compound  space group  system  method  result  expt.
CoRhAs2  Pmc2_1  -  PBEsol  ΔHf -0.42 eV per atom  -
TiIrSi  Pnma  -  PET-OMAD-S (machine-learned potential)  volume per atom 14.3 Å³/atom  -
HgMnF6  C2/m  -  SCAN+rVV10  magnetic moment 0.38 μB per atom  -
Ag2GeS3  Cc  +3% biaxial strain in the (001) plane  rMGGAC  orientationally averaged effective hole mass (harmonic average) 0.962 mₑ  -
Zr2Pt6B  Fm-3m  on the lattice of V2Pt6B  WC  density of states within about 0.2 eV of the Fermi energy 1.111 states/eV per atom  -
Mg3Cd2HgTe6  Cm  -  r²SCAN  volume per atom 34.6 Å³/atom  -
Nb6C5As  P-31m  -  r²SCAN  D_calc 7.782 g/cm3; mean distance to the closest neighbouring atom 2.257 Å; lattice parameter a 5.565 Å; c lattice constant 5.509 Å; ⟨d⟩ from the As site to its 6 NNs 2.489 Å  -
KSeO4  P-1  -  r²SCAN  lowest zone-centre optic mode frequency (negative when imaginary) 60.99 cm-1  -
SrMn3O4  Cmmm  -  WC  density of states within about 0.2 eV of the Fermi energy 0.446 states/eV per atom; spin polarization near EF -48.76 %; maximum local spin moment 3.826 Bohr magnetons  -
MgZnV2O6  Amm2  spins 120° spiral  HSE06  magnetic moment 0.00 μB per atom  -
Hf3Zr6Ti3Fe2Se4  P31m  at 1.5 GPa  CHGNet 0.3.0 (machine-learned potential)  volume per atom 18.4 Å³/atom  -
MgSc2GeO6  P-6m2  -  SevenNet-0 (machine-learned potential)  bulk modulus 154 GPa  -
HfRu6Sn  P4/mmm  -  PET-OMat-S (machine-learned potential)  bulk modulus 219 GPa  -
Ta2Ir5Fe  Amm2  -  r²SCAN  density of states within about 0.2 eV of the Fermi energy 0.554 states/eV per atom; spin polarization near EF -24.02 %; maximum local spin moment 2.550 Bohr magnetons  -
ScAuSn  Pnma  -  r²SCAN  ΔHf -0.65 eV per atom  -
LuGaO3  Imma  -  LDA  volume per atom 10.7 Å³/atom  -
Ag5Cu3  Amm2  -  PET-OMAD-S (machine-learned potential)  bulk modulus 124 GPa  -
BaInVF6  P312  -  HSE06  magnetic moment 0.22 μB per atom  -
Zr4CrN5  R-3m  +1.2% uniaxial strain along [0001]  PBEsol  spin polarization near EF -15.66 %; uniaxial stress σ (positive in tension) 3.906 GPa  -
C20H14N2  P-1  at 3 GPa  r2SCAN+D3(BJ)  volume per atom 7.8 Å³/atom  C20H14N2 (P-1) at ambient pressure: volume = 9.23 Å³/atom (293 K, diffraction)
SrPt2As  I-42d  -  PBEsol  volume per atom 26.0 Å³/atom  -
C6H2B2Cl2O4  P-1  at 4 GPa  r2SCAN+D3(BJ)  electron effective mass 1.30 mₑ  -
GeSnO2Br2  P4mm  -  LDA  ΔHf -1.27 eV per atom  -
Zr3Te2Se  C2/m  -  rev-vdW-DF2  density of states within about 0.4 eV of the Fermi energy 0.575 states/eV per atom  -